Calculated properties

| crystal | space group | system | theory | remark | V/N [Å^3/atom] | expt. |
|---|---|---|---|---|---|---|
| CaMnPb<sub>2</sub> | I-4m2 | ε<sub>biax</sub> = +1% in the (001) plane | DFT (PBE) | - | 27.2 | - |
| α-quartz SiO<sub>2</sub> | - | ε<sub>biax</sub> = -0.8% in the (0001) plane | PET-OMat-S (machine-learned potential) | - | 13.1 | unstrained SiO2 (P3221): volume 12.54 Å³/atom (diffraction) |
| Lu<sub>2</sub>Pt<sub>8</sub>GaSb | R3m | at 5 gigapascals | DFT (PBEsol) | - | 17.1 | - |
| FeGa<sub>4</sub> | Im-3m | - | DFT (PBEsol) | doubtful | 16.6 | - |
| Bi1 Ge1 Sb1 Te4 | R3m, no. 160 | +2.4% axial strain in the [1-100] direction | rev-vdW-DF2 | - | 32.1 | - |
| Al8Te2Se3S3 | P3m1 | - | PET-MAD-S 1.6+D3(BJ) (machine-learned potential) | - | 25.1 | - |
| HgBr<sub>2</sub> | P4<sub>2</sub>/nmc | ε<sub>biax</sub> = -2% in the (001) plane | DFT-LDA | - | 30.6 | unstrained HgBr2 (Cmc21): volume 32.73 Å³/atom (diffraction) |
| BaSrNiWO<sub>6</sub> | F-43m | +0.8% [001] uniaxial strain | r2SCAN meta-GGA | - | 12.8 | - |
| ordered Ta<sub>0.5</sub>Nb<sub>0.5</sub>Ir | P4/mmm | - | optB88-vdW | - | 16.1 | - |
| K<sub>4</sub>ZnP<sub>2</sub> | R-3m | - | r2SCAN meta-GGA | - | 34.1 | volume 34.53 Å³/atom (diffraction) |
| Pb<sub>2</sub>Si<sub>3</sub>C<sub>3</sub>Sn<sub>2</sub> | R3m | - | r2SCAN meta-GGA | - | 20.1 | - |
| cubic perovskite CsCaBr<sub>3</sub> | - | at 6 gigapascals | r2SCAN meta-GGA | - | 31.3 | - |
| CuPt-ordered InAs<sub>0.5</sub>Sb<sub>0.5</sub> | R3m | ε<sub>biax</sub> = +1.5% in the (10-10) plane | CHGNet 0.3.0 (machine-learned potential) | - | 32.7 | - |
| CuAlO2 | I-42d | - | rigid-ion Morse (force field) | - | 9.3 | CuAlO2 (R-3m): volume 10.04 Å³/atom (diffraction) |
| rock-salt CaO | Fm-3m | at 8 gigapascals | rigid-ion Morse (force field) | - | 12.9 | CaO (Fm-3m) at ambient pressure: volume 13.92 Å³/atom (300 K, diffraction) |
| Si<sub>2</sub>N<sub>2</sub>O | Cmc2<sub>1</sub> | +1% [100] uniaxial strain | PET-MAD-S 1.6+D3(BJ) (machine-learned potential) | - | 11.8 | unstrained Si2N2O (Cmc21): volume 11.76 Å³/atom (diffraction) |
| WS<sub>3</sub> | P6/mmm | at 1 gigapascals | DFT (PBEsol) | - | 26.9 | - |
| ordered W<sub>0.75</sub>Mo<sub>0.25</sub>Se<sub>2</sub> | Imm2 | ε<sub>biax</sub> = +2% in the (010) plane | PET-MAD-S 1.6+D3(BJ) (machine-learned potential) | - | 21.5 | - |
| HfNb4C2N3 | R3m | - | DFT (PBEsol) | - | 10.9 | - |
| In<sub>3</sub>NP<sub>2</sub> | P3m1 | - | MACE-MPA-0 (machine-learned potential) | - | 22.8 | - |
| ordered Ge<sub>0.7</sub>Si<sub>0.3</sub> | R3m | ε<sub>biax</sub> = +1% in the (11-20) plane | Tersoff (force field) | - | 22.1 | - |
| TiHfCN | R3m | +3% uniaxial strain along [0001] | PET-OMAD-S (machine-learned potential) | - | 10.9 | - |
| EuHo<sub>2</sub>S<sub>4</sub> | Pnma | - | PBE+U | - | 24.3 | - |
| ordered Ge<sub>0.5</sub>Si<sub>2.5</sub>N<sub>4</sub> | Pm | ε<sub>biax</sub> = +0.5% in the (010) plane | GFN1-xTB (tight binding) | - | 11.6 | - |
| beta-Ti | - | - | revPBE | - | 17.6 | volume 17.68 Å³/atom (298 K, diffraction) |
| CuCdGaO3 | P3m1 | - | r2SCAN meta-GGA | - | 11.1 | - |
| Pt<sub>5</sub>Te<sub>4</sub> | P2<sub>1</sub>/c | - | PET-OMAD-S (machine-learned potential) | - | 21.5 | - |
| hexagonal BaTiO3 | P63/mmc | -1% uniaxial strain along [0001] | DFT (PBE) | - | 13.4 | unstrained BaTiO3 (P63/mmc): volume 13.21 Å³/atom (296 K, diffraction) |
| FeB-type YNi | - | ε<sub>biax</sub> = +1.5% in the (100) plane | DFT (PBEsol) | - | 19.5 | unstrained YNi (Pnma): volume 20.34 Å³/atom (diffraction) |
| BP | P6<sub>3</sub>mc | at 10 gigapascals | DFT (PBE) | - | 11.1 | BP (F-43m) at ambient pressure: volume 11.68 Å³/atom (diffraction) |
| CSi<sub>9</sub> | R3m | - | r2SCAN meta-GGA | - | 18.2 | - |
| Ti<sub>2</sub>CGe MAX phase | P6<sub>3</sub>/mmc | +1% [0001] uniaxial strain | r2SCAN meta-GGA | - | 13.4 | - |